Calculated properties

DFT-PBEsol predicts that monoclinic CrW3O12 in Cm, #8 has a calculated lowest direct bandgap of 1.184 eV.
DD-RSH-CAM gives LiLa2TaO6 in P21/c (+2.4% shear strain between [100] and [010]) a calculated lowest direct bandgap of 6.968 eV.
revM06 gives Bi3SbV4O16 in P2 (-1.6% biaxial strain in the (100) plane) a calculated lowest direct bandgap of 4.825 eV.
hybrid DFT (HSE06) gives tetragonal hafnium ditelluride in I-42d, #122 a calculated lowest direct bandgap of 1.929 eV.
TM gives monoclinic C16H10HgN4S4 in C2, #5 (at 2 GPa) a calculated lowest direct bandgap of 2.498 eV.
DSH gives orthorhombic InHg2RbTe4 in I222, #23 a calculated lowest direct bandgap of 2.305 eV.
hybrid DFT (HSE06) gives orthorhombic GaTlO2 in Ima2, #46 a calculated lowest direct bandgap of 3.483 eV.
revTPSS predicts that CsSnBr3 in P4/mbm (+1.5% biaxial strain in the (001) plane) has a calculated lowest direct bandgap of 0.848 eV.
B1WC gives tetragonal GaCdZnLiSe4 in I-4, #82 (+1.5% biaxial strain in the (110) plane) a calculated lowest direct bandgap of 2.278 eV.
r2SCAN50 predicts that rhombohedral ZrBi2SnO6 in R3, #146 (+4.5% shear strain between [0001] and [1-100]) has a calculated lowest direct bandgap of 5.444 eV.
DD-r2SCANH predicts that trigonal CuYS2 in P3m1, #156 has a calculated lowest direct bandgap of 3.240 eV.
DFT (LDA) predicts that triclinic C40H60N2O6 in P-1, #2 (at 1 GPa) has a calculated lowest direct bandgap of 1.188 eV. In experiments on C40H60N2O6 (P-1), the optical gap is 1.91 eV (film, optical absorption).
DFT-PBEsol predicts that tetragonal Sn2Mg2STe3 in P4mm, #99 (remark: doubtful: the gap is so narrow that the bands may be crossed or inverted) has a calculated lowest direct bandgap of 0.262 eV.
optB88-vdW predicts that tetragonal MoSrS4 in I4_1/amd, #141 has a calculated lowest direct bandgap of 0.885 eV.
HSE06+D3 gives trigonal Al2Ca2Te5 in P-3m1, #164 a calculated lowest direct bandgap of 1.124 eV, a G_Hill of 12.67 GPa, a Hill Young's modulus EH of 32.18 GPa, a C11 of 58.09 GPa, a C12 of 21.46 GPa and a C13 of 9.42 GPa.
MVS predicts that tetragonal Y4O4IBr3 in I4mm, #107 has a calculated lowest direct bandgap of 5.168 eV.